Simulation summary

formula  symmetry  system  method  remark  result  experiment
Pd₄PtCo₄Fe₃  Pmm2  biaxial ε∥ = -0.75%, (010) plane  r2SCAN  -  magnetic moment 1.53 Bohr magnetons per atom  -
NiCu2  I4/mmm  +1.6% biaxial strain in the (001) plane  LDA  -  average Fermi velocity 4.824 10⁵ m/s; strain-induced change in total energy 2.215 meV atom⁻¹; average in-plane stress (tensile positive) 2.055 GPa  -
ordered Hg₀.₅Zn₀.₅Se  P4̄m2  -  r2SCAN+D3(BJ)  -  electron band mass 0.04 m_0  -
ordered ScGa₀.₅Al₀.₅O₃  R3  +3% (0001) biaxial strain, out-of-plane dimension fixed  PBEsol  -  strain-induced change in total energy 27.74 meV atom⁻¹; average in-plane stress (tensile positive) 13.85 GPa  -
Hf2TiC3  P2/m  -3.6% biaxial strain in the (001) plane  SCAN  doubtful: it includes the strain energy of another functional's geometry  strain-induced change in total energy 66.00 meV atom⁻¹  -
NiPdSi2  P21  +4.5% biaxial strain in the (100) plane, other dimensions held  r2SCAN  -  theoretical electronic band gap 0.00 eV  -
Cu₃Ni  C2/m  biaxial ε∥ = +2.25%, (001) plane  PBEsol  -  largest Cu–ligand distance in the first coordination shell 2.573 Å; (001) out-of-plane strain -2.775 %  -
SbSBr (antimony sulfobromide)  Pnma  -  r2SCAN+D3(BJ)  -  directionally averaged hole effective mass (harmonic mean) 0.747 m_0  -
K2PdCl4  P4/mmm  +3.6% biaxial strain in the (100) plane  PBEsol  -  electron band mass 1.04 m_0  -
RbSbF₆ (rubidium hexafluoroantimonate)  R3̄  at the lattice parameters of RbAsF₆  r2SCAN  -  electron band mass 0.82 m_0  -
LuGa3O6  Cm  -  PBEsol  -  ρ_calc 6.800 g/cm^3; average nearest-neighbor distance 1.892 Å; unit cell dimension a 12.65 Å; cell parameter along the b axis 3.177 Å; length of lattice vector c 5.983 Å; interaxial angle β in the conventional cell 102.8 deg  -
CsCl-type nickel monoaluminide  -  -  LDA  -  unit cell dimension a 2.836 Å; ρ_calc 6.234 g/cm^3; average nearest-neighbor distance 2.456 Å  a = 2.882 Å (B2), density 5.9 g/cm³ (B2)
ordered CdSe₀.₅Te₀.₅  P4̄m2  -  MACE-MPA-0+D3(BJ) (machine-learned potential)  -  relative total energy (Cm phase taken as zero) 3.39 meV atom⁻¹  -
Y₃LaO₆  R3  biaxial ε∥ = -1%, (0001) plane  vdW-DF-cx  -  theoretical electronic band gap 4.35 eV  -
CdZn2Te3  C2221  +2.25% biaxial strain in the (100) plane  PBE  -  theoretical electronic band gap 0.69 eV  -
Ruddlesden-Popper ZrSr₂O₄  -  +2.4% (001) biaxial strain, out-of-plane dimension fixed  RPBE  doubtful  electron band mass 0.59 m_0  -
gamma-bismuth stannate  -  biaxial ε∥ = +4.5%, (001) plane  HSE06@PBE  -  theoretical electronic band gap 3.53 eV  unstrained Bi2Sn2O7 (phase not stated): optical gap 2.75 eV (Tauc plot, hydrothermal powder, UV-vis diffuse reflectance)
Al₅Ga₂As₇  C2  ordered C2 structure with 48% unlike-atom pairs  PBE  doubtful  electron band mass 0.33 m_0  -
ordered Ge₀.₈₇₅Si₀.₁₂₅  P3m1  biaxial ε∥ = +1%, (0001) plane  PBEsol  -  strain-induced change in total energy 2.326 meV atom⁻¹; average in-plane stress (tensile positive) 1.676 GPa  -
PbCu₂NP  P4/mmm  -  PET-OMat-S (machine-learned potential)  -  lowest optical-branch frequency at the BZ center (negative for an imaginary mode) -139.7 cm-1  -
Sr₂OF₂  Cmmm  -  r2SCAN  doubtful  directionally averaged hole effective mass (harmonic mean) 3.235 m_0  -
ordered In₀.₆Ga₀.₄P₀.₄As₀.₆  R3m  at p = 3 GPa  rev-vdW-DF2  -  mean atomic volume 24.8 Å³/atom  -
NaRbGeAs₂  Ima2  -  PET-OMat-S (machine-learned potential)  -  mean atomic volume 33.1 Å³/atom  -
LaB₆ (lanthanum hexaboride)  Pm3̄m  -  RPBE+D3  -  mean atomic volume 10.2 Å³/atom  volume 10.26 Å³/atom (diffraction)